Simulation summary

According to DFT (r2SCAN), a freestanding sheet of Sn2Ge6S3Se5 (remark: doubtful: it relaxed to a cell whose proportions differ from the given one's by over 8%) has a mean electron effective mass of 0.34 electron masses.

At the LAK level, neutral Li in an interstitial position in Na2BrCl in P4/mmm, No. 123 (32-atom cell, μi = μi(pure element)) (remark: doubtful: it includes the strain energy of another functional's geometry) shows a formation energy of 2.16 eV.

At the DFT (r2SCAN) level, a (001) slab of In in I-43d, No. 220 (7.3 Å thick layer) (remark: doubtful) shows a density of states within about 0.2 eV of the Fermi level of 0.435 states/eV per atom.

At the DFT (PBEsol) level, rock-salt ZrN shows a lattice constant a of 4.544 Å. Experimentally, ZrN (Fm-3m) has a = 4.576 Å (cubic, powder).

According to HSE06@PBE, a freestanding sheet of Sn3S4Se2 in Cm, No. 8 (2L) (remark: doubtful) has an electron affinity of 4.89 eV.

At the DFT-LDA level, a (100) slab of WP2 in C2/m, No. 12 (14.9 Å thick layer) shows a calculated band gap of 0.00 eV. Experiment gives bulk WP2 (Cmc21) a band gap of 0 eV (a metal, no gap).

At the DFT (PBEsol) level, hexagonal Na3Sb shows a lattice constant a of 5.304 Å, a lattice constant c of 9.430 Å, a density of 2.757 g/cm³, a mean distance to the nearest neighbour of 3.100 Å and a shortest distance between two atoms of 3.063 Å. Measurements on it find a = 5.36, c = 9.5 Å (α, hexagonal) and a density of 2.67 g/cm³ (hexagonal, calculated density).

At the PBE+D3(BJ) level, a (001) slab of theta-Al2O3 in C2/m, No. 12 (21.9 Å thick layer) shows an electron affinity of 3.87 eV. Experiment gives Al2O3 (amorphous) an electron affinity of 3 eV.

At the DFT (r2SCAN) level, a (10-10) slab of wurtzite AlAs in P63mc, No. 186 (14.0 Å thick layer) shows a mean distance to the nearest neighbour of 2.424 Å, a distance between the film's outermost nuclei of 12.02 Å and a shortest distance between two atoms of 2.345 Å.

At the optB88-vdW level, Br substituting for Se in Nb2S3Se in P3m1 (1 in 4) shows a density of states within about 0.4 eV of the Fermi level of 0.599 states/eV per atom.

According to DFT-LDA, a freestanding sheet of GeSb2Se2Te2 in R3m, No. 160 (number of layers: 1) (remark: doubtful) has an ionization potential of 5.33 eV.

At the PET-MAD-S 1.6 (machine-learned potential) level, Ga-site Zn in Be4ReGa in F-43m, No. 216 (1 out of 4) shows a substitution energy of 0.64 eV.